Simulation summary

DFT-PBEsol run on AuBiTe4 (space group P2/m, #10) finished: mean atomic volume = 29.9 Å³ per atom
DFT (LDA) run on BiSbSeSTe (space group P2/m, #10) finished: mean atomic volume = 27.4 Å³ per atom
DFT (r2SCAN) run on YInSc8Ga2N12 (space group C2/m, #12) finished: mean atomic volume = 11.5 Å³ per atom
PBE+D3(BJ) run on NbSSe (space group R3m, #160) finished: mean atomic volume = 19.6 Å³ per atom
DFT-PBE run on ZnCd3O4 (space group P-43m) finished: mean atomic volume = 15.6 Å³ per atom
DFT-PBE run on MgZn3O4 (space group Pm-3m, #221) finished: mean atomic volume = 10.1 Å³ per atom
DFT-PBE run on Al3Pb (space group Pm-3m, #221) finished: mean atomic volume = 21.5 Å³ per atom
DFT-PBE run on In2Ga3As3Sb2 (space group Cm) finished: mean atomic volume = 28.5 Å³ per atom
DFT (LDA) run on CaCdF4 (space group P4/mmm, #123) finished: mean atomic volume = 12.4 Å³ per atom
CHGNet 0.3.0 (machine-learned potential) run on spinel CoRh2O4 finished: mean atomic volume = 11.4 Å³ per atom
SevenNet-l3i5 (machine-learned potential) run on TiO2(B) (space group C2/m, #12) finished: mean atomic volume = 12.2 Å³ per atom; vs observed: TiO2 (P42/mnm): volume 10.39 Å³/atom (diffraction)
PBE+D3(BJ) run on Al8P7Sb (space group Cm) finished: mean atomic volume = 21.4 Å³ per atom